First-principles data

compound & symmetry & system & theory & remark & result & lab value \\
\hline
trigonal CdAl2SnO6 & #164 & - & PBE0 & - & calculated Eg (direct) 1.131 eV & - \\
trigonal Mo2SeTe3 & #156 & - & r2SCAN+rVV10 & - & calculated electronic band gap 0.67 eV & - \\
orthorhombic BaPbTi2O6 & #25 & +2% uniaxial deformation along [001] & DFT-HSE06 & - & calculated Eg (direct) 3.597 eV & - \\
ZnTe & P6222 & - & WC & - & calculated electronic band gap 0.42 eV & ZnTe (cubic, F-43m): band gap 2.2 eV (298 K) \\
trigonal TaSi7C4Ge4 & #156 & - & PET-MAD-S 1.6 (machine-learned potential) & doubtful: it includes the strain energy of another functional's geometry & E_f 0.23 eV atom⁻¹ & - \\
monoclinic Na2InCrO4 & #12 & (001) in-plane biaxial strain of +0.75% & DFT-PBE & - & distance from Cr to its farthest first-shell neighbor 2.080 Å; strain perpendicular to the (001) plane -0.401 % & - \\
LaZnPO & P4/nmm & +0.5% biaxial strain in the (100) plane & HSE06@PBE & - & calculated electronic band gap 1.47 eV & unstrained LaZnPO (P4/nmm): band gap 1.5 eV (approximate) \\
hexagonal ZrCo3B2 & #191 & - & DFT-PBE & - & volume 10.3 Å3/atom & volume 10.39 Å³/atom (diffraction) \\
tetragonal LaScAl2O6 & #121 & - & DFT-PBE & doubtful: it includes the strain energy of another functional's geometry & E_f -3.13 eV atom⁻¹ & - \\
cubic CsPbBr3 & Pm-3m & +0.75% shear strain between [001] and [110] & PBE+SOC & - & energy relative to the unstrained structure 0.032 meV per atom; shear stress 0.031 GPa & - \\
As4Se3S3 & - & sheet, +4% uniaxial strain along a shortest lattice vector, other dimensions held & PBE0@PBE & doubtful & electron affinity (EA) 2.98 eV & - \\
RhCo & P-6m2 & -2.4% biaxial strain in the (10-10) plane & DFT-PBEsol & - & net magnetization 1.09 μ_B/atom & - \\
LiScCoH5 & P4/nmm & +3% biaxial strain in the (001) plane, other dimensions held & DFT-PBE & without LO-TO splitting & highest-frequency Γ mode without LO–TO splitting 1783 1/cm & - \\
ZrPbPBr & - & sheet, +2.4% biaxial strain in its plane & DFT-PBE & - & calculated electronic band gap 0.00 eV & - \\
CsCl-type CsI & Pm-3m & -2.4% biaxial strain in the (110) plane & DFT-PBE & - & energy relative to the unstrained structure 3.863 meV per atom; average in-plane normal stress (+ tensile, − compressive) -0.531 GPa & - \\
B2 ZnCu & - & - & PET-OMAD-S (machine-learned potential) & - & volume 12.3 Å3/atom & volume 12.77 Å³/atom (diffraction) \\
monoclinic In7AlP7As & #6 & (001) in-plane biaxial strain of +1% & DFT-PBEsol & - & volume 25.4 Å3/atom & - \\
PbO & - & nanosheet & MS2 & - & electron affinity (EA) 2.01 eV & - \\
VReS4 & P-6m2 & - & rev-vdW-DF2 & - & volume 16.9 Å3/atom & - \\
CsCl-type IrAl & - & - & DFT-PBEsol & - & average electron speed at the Fermi level 3.988 10⁵ m/s; C44 138.2 GPa & - \\
Sn3SiO8 & P2/m & at 10 GPa & HSE06@PBE & - & calculated Eg (direct) 3.822 eV & - \\
ZrIr3B2 & P6/mmm & - & DFT-PBE & - & volume 13.1 Å3/atom & - \\
tetragonal AlBiO2Te & #107 & - & DFT-PBE & - & volume 19.8 Å3/atom & - \\
trigonal InAl2P2As & #156 & - & SevenNet-l3i5 (machine-learned potential) & - & isotropic shear modulus μ (Hill approximation) 32.67 GPa; Young's modulus (Voigt–Reuss–Hill average) 83.35 GPa; C11 111.4 GPa; C12 40.09 GPa; C13 31.65 GPa; C33 127.9 GPa & - \\
cubic WCo2 & #227 & - & PET-OMat-S (machine-learned potential) & - & isotropic shear modulus μ (Hill approximation) 119.7 GPa; Young's modulus (Voigt–Reuss–Hill average) 306.5 GPa; C11 380.0 GPa; C12 158.4 GPa; C44 126.0 GPa; ν_VRH 0.280 & - \\
orthorhombic SrPbTi2O6 & #44 & +3% uniaxial deformation along [001] & MACE-MPA-0 (machine-learned potential) & - & highest zone-center phonon frequency of the computed cell 784.5 1/cm; energy relative to the unstrained structure 4.456 meV per atom; uniaxial stress (+ tensile, − compressive) 3.464 GPa & - \\
tetragonal KMgSb & #129 & -4.5% biaxial strain parallel to (110), zero out-of-plane strain & DFT (LDA) & doubtful & total (electronic + ionic) dielectric constant 11.1 & - \\
orthorhombic Mg2CrMoO8 & #38 & -2.25% uniaxial deformation along [100] & PET-OMat-S (machine-learned potential) & - & volume 13.0 Å3/atom & - \\
CdI2 & - & nanosheet, in-plane εxx = εyy = +1% & DFT-PBE & - & electron affinity (EA) 3.97 eV & - \\
rhombohedral YSc3Al3N7 & #160 & (0001) in-plane biaxial strain of +1.2% & DFT-PBEsol & - & strain perpendicular to the (0001) plane -0.474 % & - \\
monoclinic Hg2CdTe3 & #5 & (001) in-plane biaxial strain of +1.2% & DFT-PBE & - & volume 34.3 Å3/atom & - \\
hexagonal LaY2 & #187 & +1.2% uniaxial deformation along [11-20] & DFT-PBEsol & - & volume 32.6 Å3/atom & - \\